rhombohedral V3Sb2 (vanadium antimonide) (R-3m, rhombohedral), biaxial ε_∥ = -2%, (0001) plane / DFT (PBEsol) / computed band gap: 0.00 eV; vs experiment: unstrained V3Sb2 (R-3m): band gap = 0 eV (a metal, no gap)
orthorhombic InGa2P3 (indium gallium phosphide) (Imm2, orthorhombic) / mBJ / computed lowest direct band-gap energy E_dir: 2.254 eV
Ba3Zr2TiO9 (P4/mmm), +1% uniaxial strain along [110] / r2SCAN meta-GGA / cell volume per atom: 14.3 Å³/atom
cubic CdZnGa4O8 (cadmium zinc gallium oxide) (F-43m, cubic) / DFT (PBE) (remark: doubtful) / harmonic average of the effective mass of holes over crystal directions: 1.937 m_0
WMoS4 (tungsten molybdenum sulfide), two-dimensional structure / HSE06@PBE / E_vac − E_VBM: 6.00 eV
cubic Cu2NiSn intermetallic (F-43m, cubic) / DFT (PBEsol) (remark: doubtful: it includes the strain energy of another functional's geometry) / formation energy from the elements: -0.07 eV atom⁻¹; vs experiment: Cu2NiSn (alloy, Fm-3m): formation enthalpy = -0.1461 eV/atom (298 K, tin solution drop calorimetry)
monoclinic In2GaAl3N6 (indium gallium aluminum nitride) (Cm, monoclinic) / PET-OMat-S (machine-learned potential) / Debye temperature from elastic constants: 591.9 K
trigonal HfSe2Te2Ti (P3m1, trigonal), biaxial ε_∥ = -0.5%, (0001) plane / r2SCAN+D3(BJ) / cell volume per atom: 26.0 Å³/atom
MoO3 (Cmcm) / rev-vdW-DF2 / relative total energy (P21/m phase taken as zero): 17.29 meV/atom
monoclinic CaCdO6Si2 (C2/c, monoclinic) / DFT-LDA / average electron effective mass: 0.42 m_0
hexagonal PbSrIr2O6 (lead strontium iridium oxide) (P-6m2, hexagonal) / SevenNet-l3i5 (machine-learned potential) / formation energy from the elements: -1.11 eV atom⁻¹
orthorhombic Mg2Cd3Te5 (magnesium cadmium telluride) (Imm2, orthorhombic) / DFT (PBE) (remark: doubtful: the cell isn't fully relaxed) / cell volume per atom: 36.0 Å³/atom
tetragonal Ti2NbRu3 intermetallic (P4/mmm, tetragonal) / DFT (PBEsol) / lowest optical phonon frequency at Γ (imaginary shown as negative): 106.1 cm-1
BiVO4 (Cmmm) / DFT (PBEsol) / lowest optical phonon frequency at Γ (imaginary shown as negative): -415.1 cm-1
tetragonal Br3Cl3Cs2Sn2 (P-4m2, tetragonal) / r2SCAN meta-GGA / computed band gap: 0.60 eV; vs experiment: CsSnCl1.5Br1.5 (alloy, Pm-3m): band gap = 2.26 eV (diffuse reflectance)
monoclinic Cd4ClIP6 (C2, monoclinic), biaxial ε_∥ = +1.6%, (010) plane / r2SCAN meta-GGA / a: 8.322 Å / cell parameter along the b axis: 9.106 Å / length of lattice vector c: 7.687 Å / mass density: 4.618 g/cm^3 / average nearest-neighbor distance: 2.441 Å / d_min(P–first shell): 2.190 Å